TM run on Ag2Cu7Sn3 in P3m1, trigonal finished: mean density of states in a window of roughly ±0.4 eV centred on E_F = 0.227 states/eV per atom
DFT (LDA) run on VMnCoCu in Pmmm, orthorhombic (remark: doubtful) finished: average volume per atom = 10.8 Å³ per atom
DFT-r2SCAN run on SnHfSe4 in P-42c finished: average volume per atom = 32.0 Å³ per atom
DFT-HSE06 run on SrCu2O3 in Pmmn, orthorhombic (remark: doubtful: it includes the strain energy of another functional's geometry) finished: ΔE_f = -1.29 eV/atom
PET-OMat-S (machine-learned potential) run on Ta4Nb2C3 in P3m1 (remark: without LO-TO splitting) finished: top zone-centre optical mode = 632 cm-1
LMBJ run on Ga2S3 in Cm, monoclinic, uniaxial [001] strain of -0.8% (remark: doubtful) finished: m_h* (harmonic average over directions) = 1.354 m₀
SOGGA run on Y2Mn2Ga2B in C2/m, monoclinic, under biaxial strain of +0.5% in the (100) plane finished: mean density of states in a window of roughly ±0.2 eV centred on E_F = 0.640 states/eV per atom
DFT-r2SCAN run on CoNiIn12 in I4/mmm, -1.5% biaxial strain in the (110) plane finished: mean density of states in a window of roughly ±0.4 eV centred on E_F = 0.507 states/eV per atom, direction-averaged in-plane stress σ_ip (positive for tension) = -1.458 GPa
DFT-PBEsol run on InAlS3 in P63/mmc, hexagonal finished: ΔE_f = -0.76 eV/atom
DFT-r2SCAN run on Nb3Cu5 in P4/mmm finished: calculated density = 8.868 g cm⁻³, average nearest-neighbor distance = 2.610 Å, unit-cell parameter a = 2.734 Å, c = 14.94 Å, mean first-shell distance ⟨R⟩ for the Nb site = 2.851 Å
PBEsol+D4 run on CsHTe in P21/m finished: m_h* (harmonic average over directions) = 0.610 m₀
DFT-r2SCAN run on gamma-TaNO, under biaxial strain of +0.8% in the (100) plane finished: theoretical min. direct gap = 2.819 eV [observed: unstrained TaNO (C2/m): smallest direct gap = 2.59 eV (powder, optical)]
DFT-PBEsol run on ZnMn2TiO6 in R3, -0.75% biaxial strain in the (0001) plane (remark: doubtful) finished: average electron effective mass = 1.48 m₀
DFT-r2SCAN run on Au5Al in P4/mmm finished: ΔE_f = -0.14 eV/atom
vdW-DF-cx run on Co3Ni2 in P4/mmm, tetragonal finished: magnetic moment per atom = 1.24 Bohr magnetons per atom [observed: Co0.6Ni0.4 (alloy, Fm-3m): saturation moment per atom = 1.33 μB]
revPBE0 run on Ca6SnSiO2 in P4/mmm, tetragonal, ordered P4/mmm structure with 33% unlike-atom pairs (remark: doubtful: it includes the strain energy of another functional's geometry) finished: energy relative to the Fm-3m ordering = -4.466 meV/atom
DFT-r2SCAN run on Ta2Nb4As3Bi3 in Cm, monoclinic, under biaxial strain of -1.5% in the (100) plane finished: mean density of states in a window of roughly ±0.4 eV centred on E_F = 0.406 states/eV per atom, strain energy per atom = 7.253 meV/atom, direction-averaged in-plane stress σ_ip (positive for tension) = -3.728 GPa
r²SCAN+D3(BJ) run on C8H9ClN2O3 in P-1, triclinic finished: average volume per atom = 10.1 Å³ per atom
PET-OMat-S (machine-learned potential) run on mu-Mo6Co7 finished: average volume per atom = 12.6 Å³ per atom [observed: volume = 12.90 Å³/atom (diffraction)]
DFT-HSE06 run on NbVPt14 in P-1 finished: average volume per atom = 15.1 Å³ per atom
r²SCAN+D3(BJ) run on C5H3I2N in Fmm2, orthorhombic, uniaxial [100] strain of -0.75% finished: average volume per atom = 16.0 Å³ per atom [observed: unstrained C5H3I2N (Fmm2): volume = 16.30 Å³/atom (148 K, diffraction)]
HSE06+D3(BJ) run on C10H4As2S2 in P21/c, monoclinic finished: theoretical min. direct gap = 2.004 eV, m_h* (harmonic average over directions) = 4.125 m₀
DFT-PBEsol run on scheelite CaWO4, uniaxial [001] strain of -1.5% finished: strain energy per atom = 1.283 meV/atom, axial stress under uniaxial loading (tensile positive) = -1.734 GPa
MACE-MPA-0 (machine-learned potential) run on CuCoS2 in P63/mmc finished: C44 = 22.75 GPa, Voigt-Reuss-Hill Poisson ratio ν_VRH = 0.316, aggregate compressional wave velocity V_P = 5.101 km/s, transverse sound velocity v_t of the polycrystalline aggregate = 2.645 km/s, elastic-constant Debye temperature T_D = 349.7 K
DFT-PBEsol run on NiAs-type NbS in P63/mmc finished: average volume per atom = 15.1 Å³ per atom [observed: volume = 15.42 Å³/atom (diffraction)]
DFT-PBEsol run on MnFe3 in Pmma, orthorhombic finished: magnetic moment per atom = 1.76 Bohr magnetons per atom
HSE06+D3(BJ) run on Sn3PtS6Se2 in P3m1 finished: theoretical min. direct gap = 2.184 eV
revTPSS run on HfMnC in P-62m, hexagonal, under biaxial strain of -0.8% in the (0001) plane finished: mean density of states in a window of roughly ±0.2 eV centred on E_F = 0.505 states/eV per atom
DFT-PBEsol run on LaV2Si2C in P4/mmm, tetragonal finished: average volume per atom = 15.1 Å³ per atom
GAM run on Hg3STe2 in P3m1, on the lattice of Cd3STe2 finished: modulus of rigidity (Hill average) = 9.84 GPa, VRH Young's modulus = 26.97 GPa, C11 = 46.87 GPa, C12 = 32.15 GPa, C13 = 23.20 GPa, C33 = 63.52 GPa
vdW-DF-cx run on SnCl2 in Fm-3m finished: ΔE_f = -1.38 eV/atom [observed: SnCl2 (Pnma): formation enthalpy = -325.1 kJ/mol (298 K, tabulated standard enthalpy of formation)]
MACE-MPA-0 (machine-learned potential) run on Cu2CrGeSe4 in Pmn21, orthorhombic finished: average volume per atom = 22.9 Å³ per atom